Computed values

Q: What does r2SCAN meta-GGA give for SnGe2SiSe4S4 (P2)?
A: The mean electron mass is 0.67 electron masses.

Task: estimate the r2SCAN meta-GGA result for a neutral Co monovacancy (VCo) in RuCo2Ni (P4/mmm) (32-atom supercell, elemental reference states).
Answer: defect formation energy 1.90 eV

Q: What does HSE06 hybrid DFT give for Mg2Pd2Ga3(001) (C2/m) (18.6 Å thick film)?
A: The work function is 4.15 eV.

Task: estimate the HSE06 hybrid DFT result for IrF3(10-10) (R-3c) (4.3 Å thick film) (remark: doubtful).
Answer: work function 7.97 eV

Q: What does r2SCAN meta-GGA give for Nb2TiMoC4(100) (I-4m2) (4.4 Å thick film)?
A: The surface energy is 1.55 J/m².

Task: estimate the DFT (PBEsol) result for Cs on the Ba site (CsBa) in BaZnGa (P63/mmc) (substituted fraction x = 1/8).
Answer: density of states within about 0.4 eV of the Fermi level 0.839 states/eV per atom

Task: estimate the r2SCAN meta-GGA result for a neutral O monovacancy (VO) in YbBi2O4I (P4/mmm) (32 atoms per supercell) (remark: doubtful).
Answer: density of states within about 0.4 eV of the Fermi level 1.807 states/eV per atom

Task: estimate the r2SCAN meta-GGA result for FeIr5In4(110) (P4/mmm) (8.5 Å thick film).
Answer: surface energy 1.63 J/m²

Q: What does PET-OMat-S (machine-learned potential) give for Rh2NiAl(110) (Fm-3m) (4.2 Å thick film)?
A: The surface energy is 1.90 J/m².

Q: What does MS-PBEl give for a neutral Zr-on-Ta antisite (ZrTa) (site 1 of 3) in ZrTaC2 (P3m1) (36-atom supercell, elemental reference states) (remark: doubtful: it includes the strain energy of another functional's geometry)?
A: The defect formation energy is -0.76 eV.

Q: What does MACE-MPA-0 (machine-learned potential) give for TaNb2Co9(0001) (R-3m) (6.2 Å thick film)?
A: The surface energy is 2.25 J/m².

Task: estimate the HSE06 hybrid DFT result for Cl on the Te site (ClTe) in Ti3Te (P1) (substituted fraction x = 1/8).
Answer: density of states within about 0.4 eV of the Fermi level 0.515 states/eV per atom

Q: What does HISS give for the (110) surface of MgRuNiGa (F-43m) (8.4 Å film) (remark: doubtful: it includes the strain energy of another functional's geometry)?
A: The surface energy is 1.91 J/m².

Q: What does r2SCAN+rVV10 give for a neutral Ti monovacancy (VTi) in TiGeO4 (Pmc21) (24-atom supercell, elemental reference states) (remark: doubtful: it includes the strain energy of another functional's geometry)?
A: The defect formation energy is 14.08 eV.

Q: What does DFT (PBEsol) give for Cu substituting for Ir in IrB (Cmcm) (1 in 16)?
A: The density of states within about 0.4 eV of the Fermi level is 0.198 states/eV per atom.

Q: What does PET-OMat-S (machine-learned potential) give for Hf2ZrSiC4 (P3m1)?
A: The volume is 14.8 Å³ per atom.

Q: What does r2SCAN+rVV10 give for Se on the Mo site (SeMo) (site 2 of 2) in alpha-NiMoO4 (substituted fraction x = 1/4)?
A: The net spin moment of the cell is 8 μB and the largest spin moment on one atom is 1.684 μB.

Task: estimate the HSE06 hybrid DFT result for a neutral P monovacancy (VP) (site 1 of 2) in NaYP2S6 (P-1) (40 atoms per supercell).
Answer: computed widest gap near the Fermi level 1.343 eV, computed gap between filled and empty levels 1.343 eV, net spin moment of the cell 1 μB and largest spin moment on one atom 0.226 μB

Q: What does r2SCAN meta-GGA give for Y2AgSe(110) (Cmcm) (3.9 Å thick film)?
A: The work function is 2.90 eV.

Q: What does r2SCAN meta-GGA give for TiGa6AlAs8 (P1) (middle pair)?
A: The shortest distance between the two Ti atoms is 4.264 Å.

Q: What does HISS give for the (101) surface of Nb5VW4 (P4/mmm) (12.5 Å film)?
A: The work function is 3.78 eV.

Task: estimate the r2SCAN meta-GGA result for ThBi (Imma).
Answer: lattice constant a 6.958 Å, lattice constant b 10.65 Å and lattice constant c 6.657 Å

Task: estimate the mBEEF result for ZrNiIr (Imma).
Answer: energy of formation -0.71 eV per atom

Q: What does r2SCAN meta-GGA give for Te on the Cu site (TeCu) in orthorhombic La2CuO4 (substituted fraction x = 1/4)?
A: The lattice constant a is 5.627 Å, the lattice constant b is 12.99 Å, the lattice constant c is 5.743 Å, the mean distance from the doped site to its 4 nearest neighbours is 2.040 Å and the change in volume per atom is 10.04 %.

Task: estimate the r2SCAN+SOC result for the (0001) surface of TaSn2 (P6222) (12.3 Å film).
Answer: work function 4.25 eV

Task: estimate the r2SCAN+rVV10 result for a neutral S monovacancy (VS) (site 1 of 4) in NbMoS2Se2 (Pm) (24-atom supercell, elemental reference states).
Answer: defect formation energy 3.79 eV

Q: What does r2SCANh give for LuVO4 (C2/c)?
A: The computed widest gap near the Fermi level is 3.991 eV and the computed gap between filled and empty levels is 3.991 eV.
When LuVO4 (I41/amd) is measured, the band gap is 3.79 eV (normal-incidence reflectance maximum).

Task: estimate the r2SCAN meta-GGA result for a (110) film of Ti4FeNi (about 8 Å thick).
Answer: work function 4.13 eV

Q: What does r2SCAN meta-GGA give for CsTl2H3F6 (C2/m)?
A: The energy of formation is -2.01 eV per atom.

Task: estimate the r2SCAN+rVV10 result for ZrNi3Ge2 (P63/mmc).
Answer: density of states within about 0.4 eV of the Fermi level 0.598 states/eV per atom

Task: estimate the r2SCAN meta-GGA result for SrPb5Te6 (P-31m).
Answer: mean electron mass 0.19 electron masses

Q: What does r2SCAN meta-GGA give for Mg2LaAu4Zn(10-10) (R-3m) (5.2 Å thick film)?
A: The mean distance to the nearest neighbour is 2.706 Å, the distance between the film's outermost nuclei is 5.501 Å and the shortest distance between two atoms is 2.509 Å.